Computed values

When HfReS₂Se₂ [P3m1] is calculated with PBE+D3(BJ), the volume is 20.5 Å3/atom.
When LiSbSeTe [P3m1] is calculated with DFT (PBE), the volume is 26.2 Å3/atom.
When klockmannite CuSe [P6₃/mmc] is calculated with PET-MAD-S 1.6 (machine-learned potential), the volume is 19.9 Å3/atom. Experiment gives it a volume of 19.31 Å³/atom (diffraction).
We ran PET-OMat-S (machine-learned potential) on Pt₂Ni₂GeSi₃ [Pm] (+1.6% biaxial strain in the (100) plane) and found that its volume is 14.4 Å3/atom.